Computed values

Compound & Symmetry & System & Theory & Remark & V/N [Å³/atom] & experiment \\
\hline
C$_{4}$H$_{6}$N$_{4}$O$_{3}$S$_{2}$ & P$\bar{1}$ & at 1 GPa & r2SCAN+D3(BJ) & - & 9.9 & C4H6N4O3S2 (P-1) at ambient pressure: volume = 10.81 Å³/atom (100 K, diffraction) \\
TaSb$_{2}$PO$_{10}$ & Fmmm & at 8 GPa & DFT-r2SCAN & - & 10.7 & - \\
MnTeS$_{2}$ & R$\bar{3}$m & (0001) in-plane biaxial strain of +1% & DFT-r2SCAN & doubtful & 22.5 & - \\
Ba$_{3}$GeO$_{4}$ & P4/mmm & - & DFT-r2SCAN & - & 19.6 & - \\
Th$_{4}$N$_{2}$As$_{2}$SO & C222 & - & DFT-PBEsol & - & 20.6 & - \\
Ag6Cu & R-3 & - & DFT-PBEsol & - & 16.0 & - \\
YTiAu$_{6}$ & Pmm2 & - & SevenNet-l3i5 (machine-learned potential) & - & 19.0 & - \\
C$_{10}$Br$_{8}$ & P2$_{1}$/c & - & HSE06+D3 & - & 22.9 & C10Br8 (Pbcn): volume = 20.44 Å³/atom (100 K, diffraction) \\